Simulation summary

At the PET-OMAD-S (machine-learned potential) level, CsLi2TeCl (I4mm) shows a volume of 28.5 Å³/atom. At the hybrid DFT (HSE06) level, ZnSe (R3m) shows a volume of 23.2 Å³/atom. In experiments on ZnSe (F-43m), the volume is 22.76 Å³/atom (diffraction). According to DFT-PBEsol, Nb4Ru (Fmmm) has a density of states within about 0.2 eV of the Fermi level of 1.097 states/eV per atom, a shear modulus (Hill average) of 54.75 GPa, a Young's modulus (Hill average) of 150.8 GPa, a Poisson's ratio (Hill average) of 0.377, a longitudinal speed of sound in a polycrystal of 5.424 km/s and a transverse speed of sound in a polycrystal of 2.411 km/s. According to DFT (LDA), KTaO3 (Pm-3m) (+1.2% uniaxial strain along [001]) has a mean electronic relative permittivity of 5.522, a long-wavelength refractive index (mean over directions) of 2.350 and a birefringence (extraordinary less ordinary index) of 0.010. In the lab, unstrained KTaO3 (Pm-3m) shows an electronic permittivity of 4.3 (single crystal, infrared reflectivity). In the lab, unstrained KTaO3 (cubic perovskite, Pm-3m) shows a refractive index of 2.24 (at 633 nm, 298 K). According to hybrid DFT (HSE06), SrMg2H6 (P4/mmm) (at 12 GPa) has a lowest optical phonon at the zone centre (negative if imaginary) of -225.6 cm⁻¹. According to hybrid DFT (HSE06), NaAu3TiS4 (P-43m) has a computed smallest direct gap of 1.774 eV. At the DFT (r2SCAN) level, CaYAgGa (F-43m) shows a volume of 23.8 Å³/atom. At the PET-MAD-S 1.6 (machine-learned potential) level, Fr2ZnF5 (P4/mmm) (remark: without LO-TO splitting) shows a highest zone-center phonon of 365 cm-1. According to PET-OMAD-S (machine-learned potential), MgSnHg2S4 (I-42m) has a volume of 26.3 Å³/atom. According to DFT (r2SCAN), Sn3Ge3Pb4 (R3m) (remark: without LO-TO splitting) has a highest zone-center phonon of 203 cm-1. At the DFT-PBEsol level, YCu3B2 (P6/mmm) shows a formation energy of -0.01 eV/atom. At the DFT-PBEsol level, CoCu5 (Cmmm) shows a bulk modulus of 174 GPa. At the SevenNet-l3i5 (machine-learned potential) level, CdMgTe2 (P4/mmm) shows a lowest optical phonon at the zone centre (negative if imaginary) of 19.80 cm⁻¹. At the DFT (r2SCAN) level, Zr3Ti6CN2 (C2/m) (+2.4% biaxial strain in the (001) plane) shows a lattice constant a of 7.895 Å, a lattice constant b of 8.779 Å, a lattice constant c of 5.522 Å, a density of 5.228 g/cm³, a mean distance to the nearest neighbour of 2.141 Å and a shortest distance from C to its first shell of neighbours of 2.096 Å. At the DFT (r2SCAN) level, ZrMo2O8 (Pmn21) (+1% uniaxial strain along [010]) shows a volume of 18.2 Å³/atom. Measurements on unstrained ZrMo2O8 (Pmn21) find a volume of 17.87 Å³/atom (diffraction). At the BEEF-vdW level, Hf2TaNbGe2 (Immm) shows a volume of 18.5 Å³/atom. According to r2SCAN+D3(BJ), ZnSiN2 (R3m) (at 20 GPa) has a volume of 9.5 Å³/atom. According to DFT (r2SCAN), VMoN (P4/nmm) (on the lattice of NbMoN) has a mean distance to the nearest neighbour of 2.112 Å and a mean distance from the V site to its 5 nearest neighbours of 2.189 Å. At the MACE-MPA-0 (machine-learned potential) level, WRu3 (Pmm2) (remark: without LO-TO splitting) shows a highest zone-center phonon of 174 cm-1. At the DFT-PBEsol level, Ca2AuAs (Fm-3m) shows a Poisson's ratio (Hill average) of 0.248, a longitudinal speed of sound in a polycrystal of 4.035 km/s, a transverse speed of sound in a polycrystal of 2.334 km/s and an elastic Debye temperature of 271.9 K. According to hybrid DFT (HSE06), Y2Ni2Te (P-6m2) (+1% biaxial strain in the (0001) plane) (remark: without LO-TO splitting) has a highest zone-center phonon of 220 cm-1. At the DFT (r2SCAN) level, HfPdGe (F-43m) shows a density of 10.51 g/cm³, a mean distance to the nearest neighbour of 2.637 Å, a lattice constant a of 6.091 Å and a mean distance from the Hf site to its 4 nearest neighbours of 2.637 Å. At the PET-OMAD-S (machine-learned potential) level, TaMo2Ga (P4/mmm) shows a shear modulus (Hill average) of 71.93 GPa, a Young's modulus (Hill average) of 193.2 GPa, an elastic constant C11 of 274.9 GPa, an elastic constant C12 of 175.9 GPa, an elastic constant C13 of 155.2 GPa and an elastic constant C33 of 321.9 GPa. At the DD-r2SCANH level, Sc2Si2O7 (P21/c) shows a computed band gap of 8.32 eV. According to DFT-PBEsol, Bi2ScAlO6 (R3) has a transverse speed of sound in a polycrystal of 2.807 km/s and an elastic Debye temperature of 404.3 K. At the DFT-PBEsol level, In2SiO (I-42d) shows a formation energy of -0.38 eV/atom. According to PET-OMat-S (machine-learned potential), Ba2YAsO6 (Fm-3m) has a shear modulus (Hill average) of 82.47 GPa, a Young's modulus (Hill average) of 205.7 GPa, an elastic constant C11 of 245.2 GPa, an elastic constant C12 of 80.95 GPa, an elastic constant C44 of 82.70 GPa and a Poisson's ratio (Hill average) of 0.247. According to r2SCAN0, Zr2N2O (I4/mmm) (+1.6% biaxial strain in the (001) plane) has a computed band gap of 3.58 eV. According to rSCAN, Ir2AlGa (Fm-3m) (on the lattice of Ir2ZnGa) has a density of states within about 0.2 eV of the Fermi level of 0.395 states/eV per atom and a mean Fermi velocity of 3.698 10⁵ m/s. At the MACE-MPA-0 (machine-learned potential) level, In2AlNSb2 (I-4m2) (remark: without LO-TO splitting) shows a highest zone-center phonon of 346 cm-1. According to MACE-MPA-0+D3(BJ) (machine-learned potential), Sr3Bi2Se6 (R-3m) (-1.5% uniaxial strain along [1-100], other dimensions held) has a lowest optical phonon at the zone centre (negative if imaginary) of 27.28 cm⁻¹. According to DFT (r2SCAN), Ba2Ga2Al2Se7S (Cm) has a formation energy of -1.42 eV/atom.